Computed values

Within LDA, the (010) surface of Ga2SeTe2 [Cc] (14.0 Å film) is found to have an EA of 4.59 eV.

The V(Ti) (q = 0) defect (site 3 of 3) in ordered Zr0.25Ti0.75Fe [P4/mmm] (32 atoms per supercell, pure elements as reference) was studied in HSE06 (remark: doubtful: it includes the strain energy of another functional's geometry), where its formation enthalpy equals 5.21 eV.

The (100) surface of Sr2MgSb2 [Cmc21] (4.7 Å film) was studied in HISS (remark: doubtful: it includes the strain energy of another functional's geometry), where its surface energy σ equals 0.70 J/m2.

Ni3Co3ZrSi6 [Cmm2] was studied in LAK (remark: doubtful: it includes the strain energy of another functional's geometry), where its enthalpy of formation equals -0.34 eV per atom.

ordered FrBr0.4I0.6 [C2/m] was studied in HSE06, where its shortest interatomic distance equals 3.788 Å.

A two-dimensional (2D) nanosheet of h-BN (3-layer slab) was studied in non-SCC DFTB+LJ (tight binding), where its calculated band gap equals 3.94 eV. In experiments on BN (hexagonal, trilayer, P63/mmc), the band gap is 6.2 eV (few layers, doped, 3 layers, 4.7 K, scanning tunnelling spectroscopy).

The (001) surface plane of Sn2AuNi [Pmmn] (9.0-Å-thick slab) was studied in SevenNet-l3i5 (machine-learned potential), where its surface energy σ equals 0.50 J/m2.

Within EAM (force field), Co8Ni2Pt [C2/m] is found to have a transverse elastic wave velocity in the polycrystal of 2.425 km/s and a θD from elastic constants of 361.2 K.

The V(Mo) (q = 0) defect (site 1 of 3) in Mo3Ta3C4 [P4mm] (40 atoms per supercell, pure elements as reference) was studied in PET-OMat-S (machine-learned potential), where its formation enthalpy equals 2.31 eV.

Within SOGGA11, a neutral Ni vacancy in Sc2Ni3Si [P63/mmc] (36-atom cell) is found to have a density of electronic states g(E) within roughly 0.4 eV on either side of the Fermi level of 0.649 states/eV per atom.

The (11-20) surface plane of ordered CaAuP0.5Sb0.5 [P3m1] (6.7-Å-thick slab) was studied in r2SCAN, where its valence band maximum below the vacuum level equals 4.48 eV.

Within r2SCAN, Zn substituting for Ga in V2RhGa [I4/mmm] (1 in 8) is found to have a lattice constant a of 4.127 Å, a lattice constant c of 12.58 Å, an average bond length at the dopant site (14 nearest neighbors) of 2.774 Å and a per-atom volume change ΔV/V0 of -0.118 %.

The (110) surface plane of W3V [Fm-3m] (4.4-Å-thick slab) was studied in PBEsol, where its surface energy σ equals 3.43 J/m2.

Within HSE12s, the (110) surface plane of Au2GeBi2 [P-1] (7.7-Å-thick slab) is found to have a density of electronic states g(E) within roughly 0.2 eV on either side of the Fermi level of 0.328 states/eV per atom.

Within r2SCAN, the V(Pd) (q = 0) defect (site 2 of 2) in Pd4GeSe8 [R-3m] (26 atoms per supercell, pure elements as reference) is found to have a formation enthalpy of 2.82 eV.

Al3RhNb2 [P6_3/mmc] was studied in MS1, where its mean atomic volume equals 15.4 Å³ per atom.

Within MACE-MPA-0 (machine-learned potential), Ta4Sc2LuYO16 [C2] is found to have a transverse elastic wave velocity in the polycrystal of 2.787 km/s and a θD from elastic constants of 408.3 K.

The V(As) (q = 0) defect (site 2 of 2) in Al2In2NAs3 [Amm2] (32-atom supercell) was studied in r2SCAN, where its average outward breathing displacement of the defect's nearest neighbours equals -0.121 Å and its maximum host-atom displacement equals 0.539 Å.

GaAuAgTi [P4/nmm] was studied in HSE06, where its net magnetic moment μ equals 0.31 Bohr magnetons per atom.

NbTi5C3N3 [P3m1] was studied in BEEF-vdW, where its density of electronic states g(E) within roughly 0.4 eV on either side of the Fermi level equals 0.353 states/eV per atom.

The (100) surface plane of SnMg2SrSi [I4mm] (4.6-Å-thick slab) was studied in PBEsol, where its density of electronic states g(E) within roughly 0.2 eV on either side of the Fermi level equals 0.403 states/eV per atom.

Within r²SCAN+rVV10, PbSe [C2/m] is found to have an isotropic shear modulus μ (Hill approximation) of 12.26 GPa, an E_Hill of 31.29 GPa and a Poisson's ratio from the Hill-averaged bulk and shear moduli of 0.277. When PbSe (Fm-3m) is measured, the Poisson's ratio is 0.291 (isotropic average of measured elastic constants). When PbSe (clausthalite, Fm-3m) is measured, the shear modulus is 25.9 GPa and the Young's modulus is 66.9 GPa.

Ga substituting for Cu in Ca2CuO3 [Immm] (1 in 5) was studied in PBEsol, where its substitution energy equals -1.00 eV.

The V(Se) (q = 0) defect (site 1 of 2) in ordered PtSSe0.5Te0.5 [P3m1] (36 atoms per supercell, pure elements as reference) was studied in r²SCAN+D3(BJ), where its formation enthalpy equals 2.03 eV.

ordered InTe0.375Se0.375S0.25 [Pm] was studied in SCAN0, where its calculated largest spacing between adjacent energy levels near the Fermi level equals 1.835 eV and its calculated energy gap between occupied and unoccupied states equals 1.835 eV.

A neutral Sr vacancy (12-fold site) in Sr3Zn2Sn2 [Immm] (35-atom cell, from the pure elements) was studied in PET-OMat-S (machine-learned potential), where its formation enthalpy equals 2.54 eV.

Within r2SCAN, the Al(Sn) defect in a sheet of SnZrS2Se2 (biaxial strain ε∥ = -0.5%, Al doping level 25%) (remark: doubtful) is found to have a vacuum work function of 6.60 eV.

CoRu3 [P6_3/mmc] was studied in PBEsol, where its lattice constant a equals 5.266 Å, its lattice constant c equals 4.162 Å, its ρ equals 12.04 g/cc, its mean distance to the closest neighbouring atom equals 2.558 Å and its shortest interatomic distance equals 2.558 Å.

PtPdNb2Ge2 [Pmc2_1] was studied in MS-B86bl, where its mean atomic volume equals 15.8 Å³ per atom.

Within PBEsol, Ag substituting for Pt (14-fold site) in Pt3NiAl4 [P4/mmm] (1 in 12) is found to have a density of electronic states g(E) within roughly 0.4 eV on either side of the Fermi level of 0.357 states/eV per atom.

Within LDA, ordered In0.125Ga0.875 [I4/mmm] (remark: doubtful: it includes the strain energy of another functional's geometry) is found to have an enthalpy of formation of 0.08 eV per atom.

Within AM05, the Re(W) defect in Mn4CrW [F-43m] (sublattice concentration 1/4) (remark: doubtful: it includes the strain energy of another functional's geometry) is found to have a substitution energy of -0.28 eV.